Simulation summary

compound  symmetry  system  theory  remark  result  measured
ZrHfC2  P4/mmm  -  PBEsol  -  resistivity at 300 K 15.7 μΩ cm  -
zinc-blende aluminum phosphide  -  at 1 gigapascals  r2SCAN  -  electron effective mass 0.32 m_e  -
BeTe (beryllium telluride)  F-43m  at 1 gigapascals  PBEsol  -  volume 21.7 Å³/atom  -
HT-lithium cobalt oxide  -  ε_biax = +1.5% in the (0001) plane  PBEsol  -  volume 8.0 Å³/atom  unstrained LiCoO2 (R-3m): volume 8.06 Å³/atom (diffraction)
GaAlP2  P3m1  -  PBEsol  -  bulk modulus 86 GPa  -
TaTiMo  P3m1  -  PBEsol  -  formation energy -0.09 eV/atom  -
LaScO3 (lanthanum scandate)  P-6m2  using the LaYO3 cell parameters  LDA  -  calculated band gap 1.38 eV  unstrained LaScO3 (Pnma): band gap 6.0 eV (onset of optical conductivity)
In2PN  P-4m2  -  PET-OMAD-S (machine-learned potential)  -  elastic constant C44 41.00 GPa; Poisson's ratio (Hill average) 0.311; Vickers hardness (empirical estimate) 5.927 GPa; longitudinal speed of sound in a polycrystal 5.019 km/s; transverse speed of sound in a polycrystal 2.626 km/s; elastic Debye temperature 322.1 K  -
tetragonal BaO2  I4/mmm  +2.4% biaxial strain in the (001) plane  PBEsol  without LO-TO splitting  highest zone-center phonon 923 cm-1  unstrained BaO2 (I4/mmm): highest zone-centre phonon 843 cm⁻¹ (powder, Raman)
BN (boron nitride)  F-43m  -  LDA  without LO-TO splitting  highest zone-center phonon 1068 cm-1  highest zone-centre phonon 1054 cm⁻¹
NiCu2Pt  F-43m  -  PBEsol  doubtful: the cell is unstable against strain in DFT  elastic constant C11 181.9 GPa; elastic constant C12 217.9 GPa; elastic constant C44 115.2 GPa  -
Au  Fm-3m  -2% biaxial strain in the (001) plane  r2SCAN  -  resistivity at 300 K 2.7 μΩ cm  unstrained Au (Fm-3m): resistivity 2.21 μΩ cm (at 293 K)